Calculated properties

We ran r2SCAN+rVV10 on the magnesium aluminum selenide MgAl2Se4 in R-3m (remark: without LO-TO splitting) and found that its top optical phonon is 481 cm⁻¹.
When Zr3In (Pm-3m) is measured, the volume is 22.18 Å³/atom (diffraction). We ran r2SCAN on L12 Zr3In and found that its volume is 22.3 Å³ per atom.
When the potassium indium bromide KInBr4 in Ama2 is calculated with r2SCAN+rVV10, the density is 3.61 g/cm³, the energy above competing phases is 16 meV/atom and the cohesive energy is 2.91 eV/atom.
When Hf3TiN2Cl4 in Pm is calculated with r2SCAN+rVV10, the share of sunlight that a flat surface absorbs is 52 %, the plasmonic quality −ε1/ε2 at 633 nm is 0.00, the reflectance at 633 nm is 47 % and the contrast of the reflectance between polarisations at 633 nm is 23 points.
We ran r2SCAN+rVV10 on KTeF5 in Cm and found that its energy of formation is -2.58 eV per atom.
When the Y-Pt-Al compound YPt2Al2 in P4/nmm is calculated with r2SCAN, from the optical spectrum, the plasma energy of the free electrons is 4.16 eV.
When BiTe2O5Cl in P4/mmm is calculated with r2SCAN, of the electrons alone, the birefringence is 0.290 and the refractive index is 2.661.
When the strontium sulfide SrS2 in I4/mcm (temperature: 300, carriers: holes, doping: 19) is calculated with r2SCAN's bands with HSE06+D3's correction to the gap (without spin-orbit coupling), the calculated band gap of the bands used is 2.34 eV.
When the lithium iridium hydride Li3IrH in P-6m2 is calculated with r2SCAN, the density is 6.30 g/cm³, the energy above competing phases is 203 meV/atom, the cohesive energy is 2.98 eV/atom and the states at Fermi level is 0.19 per eV per atom.
We ran r2SCAN on La2YbTh in P4/mmm and found that its density is 8.21 g/cm³, its energy above competing phases is 67 meV/atom, its cohesive energy is 3.90 eV/atom and its states at Fermi level is 1.23 per eV per atom.
As measured, CaAu5 (F-43m) has a superconducting temperature of 0.38 K (AuBe5 type). When CaAu5 in F-43m is calculated with anisotropic Eliashberg theory in PBEsol, the superconducting temperature by anisotropic Eliashberg theory is 0.2 K.
We ran r2SCAN on NiAs-type NiBi and found that its net moment is 0.00 μB per atom.
We ran HSE06 on the barium thorium oxide BaThO3 in Pnma and found that its calculated band gap is 5.53 eV.
When the indium gallium selenide InGa2Se3 in Cm is calculated with r2SCAN, the electron mass in the lightest direction is 0.15 mₑ, the electron mass in the heaviest direction is 0.19 mₑ, the density-of-states mass of the electrons is 0.15 mₑ, the electrons' distance to the next band at their edge is 0.97 eV, the electrons' least distance to the next band, among the states near their edge is 0.87 eV and the distance from the electrons' edge to the other spin's is 0.00 eV.
When NaPb2BrF4 in P4/mmm is calculated with r2SCAN, the energy of formation is -2.40 eV per atom.
We ran HSE06 on orthorhombic BiB3O6 and found that its energy of formation is -2.20 eV per atom.